Calculated properties

Calculations on monoclinic Hg$_2$PtPd$_3$Te$_6$ (C2/m, No. 12) with r2SCAN meta-GGA yield a near-Fermi-level density of states (DOS, window half-width ≈ 0.4 eV) of 0.260 states/eV per atom and a formation energy referenced to the P$\bar{3}$m1 phases of Pt$_2$HgTe$_3$ and Pd$_2$HgTe$_3$ of 1.610 meV/atom. Calculations on a (11$\bar{2}$0)-oriented NiAs-type SnIr surface (slab thickness = 6.1 Å) with DFT (PBE) yield a γ$_{surf}$ of 1.40 J m-2. Calculations on the (100) surface of Ga4AlSb5 (Imm2) (6.6 Å film) with DFT-LDA (remark: doubtful: it includes the strain energy of another functional's geometry) yield a γ$_{surf}$ of 0.69 J m-2. Calculations on monoclinic Mo$_5$Se$_7$Te$_3$ (Cm, No. 8) with PBE+D3(BJ) yield a mean interlayer spacing ⟨d⟩ of 6.520 angstrom. Calculations on trigonal Cu$_2$Ru$_4$Ta$_3$Ti$_3$ (P$\bar{3}$m1, No. 164) with DFT (PBE) yield a near-Fermi-level density of states (DOS, window half-width ≈ 0.4 eV) of 0.621 states/eV per atom, a polycrystalline shear modulus in the Voigt-Reuss-Hill approximation of 67.35 GPa, a Hill-averaged Young's modulus of 182.4 GPa, an elastic stiffness coefficient c$_{11}$ of 312.6 GPa, an elastic stiffness coefficient c$_{12}$ of 158.2 GPa and an elastic stiffness coefficient c$_{13}$ of 151.9 GPa. With MACE-MPA-0 (machine-learned potential), we obtain for orthorhombic ZrHfNi$_2$Co$_2$Si$_4$ (C222, No. 21) a polycrystalline shear modulus in the Voigt-Reuss-Hill approximation of 89.98 GPa, a Hill-averaged Young's modulus of 230.3 GPa, an ω$_{max}$(Γ) of the simulation cell of 464.3 cm-1, a formation energy referenced to the Cmmm phases of Co$_4$HfZrSi$_4$ and Ni$_4$HfZrSi$_4$ of 11.20 meV/atom, a ν$_{VRH}$ of 0.280 and a speed of sound (longitudinal, polycrystalline) of 6.250 km s⁻¹. With optB88-vdW, we obtain for a lead dopant on a gallium site (Pb$_{Ga}$) in rhombohedral GaInS$_2$ (R3m, No. 160) (1-in-7 replacement) a calculated widest band gap in the vicinity of the Fermi level of 0.747 eV and a calculated energy separation between the highest filled and lowest empty states of 0.000 eV. With DFT (PBEsol), we obtain for the (001) surface of ZrOSe (P213) (5.8 Å film) a mean nearest-neighbour distance of 2.150 angstrom, a slab thickness between the outermost nuclei of 4.300 angstrom and a minimum interatomic distance of 1.910 angstrom. Calculations on a (11$\bar{2}$0)-oriented rhombohedral AgCo surface (R$\bar{3}$m, No. 166) (slab thickness = 5.4 Å) with DFT (PBE) yield a total magnetic moment per atom of 0.90 μ_B/atom. Calculations on a phosphorus dopant on a sulfur site (P$_{S}$) (site 3 of 3) in trigonal MoTaS$_3$Te (P3m1, No. 156) (1-in-12 replacement) with PBE+D3(BJ) yield a near-Fermi-level density of states (DOS, window half-width ≈ 0.4 eV) of 0.414 states/eV per atom. With r2SCAN meta-GGA, we obtain for a (11$\bar{2}$0)-oriented hexagonal AuYGe surface (P6$_3$mc, No. 186) (slab thickness = 6.7 Å) a WF of 4.22 eV. With RPBE, we obtain for the (010) surface of TiGeO4 (Cmmm) (12.9 Å film) a VBM depth below vacuum of 7.62 eV. With DFT (PBE), we obtain for K2BiSbO6 (R3) an E$_f$ of -1.33 eV per atom. Calculations on hafnium on a lattice site (Hf$_{Ti}$) in alpha-titanium (P6$_3$/mmc, No. 194) (4.17% Hf doping) with DFT (PBEsol) yield a length of lattice vector a of 2.910 angstrom, a unit-cell parameter c of 4.593 angstrom, an average distance from the dopant site to its 12 nearest neighbors of 2.914 angstrom and a relative change in volume per atom of 1.216 %. Measurements on CdYCsSe3 (Cmcm) find a = 4.239, b = 15.819, c = 11.064 Å (153 K, diffraction, on the paper's own axes). With DFT (PBEsol), we obtain for orthorhombic CdYCsSe$_3$ (Cmcm, No. 63) a length of lattice vector a of 4.221 angstrom, a b lattice parameter of 15.86 angstrom and a unit-cell parameter c of 10.97 angstrom. As measured, AlGaO3 (alloy, R-3c) has a band gap of 6.45 eV (film, XPS energy-loss onset). Calculations on a (11$\bar{2}$0)-oriented rhombohedral AlGaO$_3$ surface (R3c, No. 161) (slab thickness = 7.3 Å) with PBE+D3(BJ) yield a calculated min. direct gap of 2.387 eV. With PET-MAD-S 1.6 (machine-learned potential), we obtain for a gallium dopant on a tin site (Ga$_{Sn}$) in tetragonal SnSiC$_2$ (I$\bar{4}$2d, No. 122) (1-in-8 replacement) a substitutional energy of -0.43 eV. With r²SCAN+rVV10, we obtain for a sheet of MoSSe (P-3m1) (1 layer) (remark: doubtful: it includes the strain energy of another functional's geometry) an E$_f$ of -0.82 eV per atom. Calculations on a (11$\bar{2}$0)-oriented rhombohedral Al$_3$Ga$_2$P$_4$As surface (R3m, No. 160) (slab thickness = 5.8 Å) with r²SCAN+rVV10 yield an electron affinity (EA) of 5.11 eV. Calculations on a zirconium dopant on a scandium site (Zr$_{Sc}$) in hexagonal scandium monotelluride (ScTe) (P6$_3$/mmc, No. 194) (6.25% Zr doping) with r2SCAN meta-GGA yield a length of lattice vector a of 4.137 angstrom, a unit-cell parameter c of 13.74 angstrom, an average distance from the dopant site to its 6 nearest neighbors of 2.960 angstrom and a relative change in volume per atom of -0.142 %. With DFT (PBEsol), we obtain for a film, in (100) orientation, of platinum monosilicide (PtSi) (approx. thickness 11 Å, Al instead of the outermost Si) a WF of 4.35 eV. Calculations on tetragonal Ni$_4$HfAs$_2$ (P4$_2$/mnm, No. 136) with r2SCAN meta-GGA yield an E$_f$ of -0.52 eV per atom. In experiments on Ga0.8In0.2As (alloy, F-43m), the band gap is 1.13 eV (film, 300 K, direct, epitaxial single crystal on (100) GaAs, n = 1e17 to 1e18 cm-3, electroreflectance). Calculations on a (1 0 0)-oriented orthorhombic Ga$_4$InAs$_5$ surface (Imm2, No. 44) (slab thickness = 8.3 Å) with WC yield a calculated min. direct gap of 1.134 eV. Calculations on As substituting for Ge (site 4 of 4) in Si3CGe2 (Cm) (12.5% As) with r2SCAN meta-GGA yield a near-Fermi-level density of states (DOS, window half-width ≈ 0.4 eV) of 0.116 states/eV per atom.